First-principles data

formula, space group, theory, volume [Å³/atom], expt.
tetragonal KLaZrSnO6, "I4/mmm, #139", r²SCAN+D3(BJ)-ATM, 13.6, -
monoclinic Al6As3Sb2P, "Cm, #8", PBE+D4, 24.4, -
ferroelectric LiNbO3, "R3c, #161", MACE-MPA-0 (machine-learned potential), 11.2, volume = 10.62 Å³/atom (diffraction)
Zn2STe, P3m1, vdW-DF2, 27.4, -
CoCuFe4O8, F-43m, PBEsol, 9.3, -
Hg4TeSe3, P-43m, PBEsol, 30.4, -
monoclinic MoSSe, "Cm, #8", PBE+D3(BJ), 18.4, -
orthorhombic Co3CuAg2Sn2, "Pmm2, #25", PET-OMat-S (machine-learned potential), 15.3, -